Calculations on the rubidium copper fluoride Rb2CuF5 (P4/mmm) with PBEsol+D3(BJ) (remark: not the ground state) yield a magnetic moment of 0.13 μ_B/atom.

Calculations on RhNiHg2 (P4/mmm) (on the lattice of RhNiZn2) with WC yield a magnetic moment of 0.00 μ_B/atom.

With optB86b-vdW, we obtain for CrIr3 intermetallic (Pm-3m) (+3% uniaxial strain along [111]) a magnetic moment of 0.31 μ_B/atom.

With DFT-HSE06, we obtain for TaIrCoAl intermetallic (R3m) a magnetic moment of 0.00 μ_B/atom.

With vdW-DF2, we obtain for Sc3VO4Br4 (Fmm2) (at 1.5 GPa) a magnetic moment of 0.17 μ_B/atom.

Calculations on Ni2Li intermetallic (P-3m1) with HISS (remark: doubtful) yield a magnetic moment of 0.54 μ_B/atom.

With N12, we obtain for the titanium tungsten chromium carbide TiWCrC3 (P3m1) a magnetic moment of 0.25 μ_B/atom.

With DFT-PBEsol, we obtain for gamma′-Ni3Al (Pm-3m) (-0.8% biaxial strain in the (001) plane) a magnetic moment of 0.17 μ_B/atom. In experiments on unstrained Ni3Al (L12, Pm-3m), the saturation moment per atom is 0.0575 μB.

Calculations on CuSeO3 (P2_1/m) (on the lattice of AgSeO3) with DFT-PBEsol yield a magnetic moment of 0.12 μ_B/atom. Experimentally, unstrained CuSeO3 (Pnma) has a saturation moment per atom of 0.14 μB (powder, magnetometry).

Calculations on the barium ruthenium zinc oxide Ba2RuZnO6 (Fm-3m) (+2% uniaxial strain along [111], other dimensions held) with v2-sregTM (remark: not the ground state) yield a magnetic moment of 0.20 μ_B/atom.

With AM05, we obtain for VPt3 intermetallic (Fmmm) a magnetic moment of 0.13 μ_B/atom. Measurements on VPt3 (Cu3Au type, Pm-3m) find a saturation moment per atom of 0.0253 μB (atomically ordered).

Calculations on Na2RuI6 (R-3) with rVV10 yield a magnetic moment of 0.22 μ_B/atom.